Computed values

- LaPt4CuAlGa (P2/m): r2SCAN cell volume per atom 17 Å3/atom
- CoFe2 (P-3m1): SevenNet-l3i5 (machine-learned potential) cell volume per atom 12 Å3/atom
- TlKSe3 (Cmc21): PET-MAD-S 1.6+D3(BJ) (machine-learned potential) cell volume per atom 29 Å3/atom
- Ga2AlInAs2Sb2 (Cm): r2SCAN cell volume per atom 27 Å3/atom
- AuRb4KO2Te (P4/mmm): PBEsol cell volume per atom 32 Å3/atom
- GeCr2VS6 (R3): PBEsol cell volume per atom 17 Å3/atom
- SnGeSe3 (P-31m): rev-vdW-DF2 cell volume per atom 26 Å3/atom
- CuAg2PS4 (I-4): r2SCAN cell volume per atom 20 Å3/atom
- Pd6Sn2Si (P-62m): PET-MAD-S 1.6 (machine-learned potential) cell volume per atom 16 Å3/atom
- K2NiF4-type dicalcium germanate: MACE-MPA-0 (machine-learned potential) cell volume per atom 12 Å3/atom [experimental value: Ca2GeO4 (Pnma): volume = 14.46 Å³/atom (295 K, diffraction)]
- GaAl3In4N2As6 (Cm): PBEsol cell volume per atom 22 Å3/atom
- Hf8C2N3 (C2/m): PET-OMat-S (machine-learned potential) cell volume per atom 15 Å3/atom
- B2NP (Pmc21): HSE06 cell volume per atom 9 Å3/atom
- Zn2ScAs2 (P-3m1): r2SCAN cell volume per atom 19 Å3/atom
- RuLi5O4 (C2/m): SevenNet-0 (machine-learned potential) cell volume per atom 10 Å3/atom
- Al5CoRu4 (P4/mmm): N12 cell volume per atom 13 Å3/atom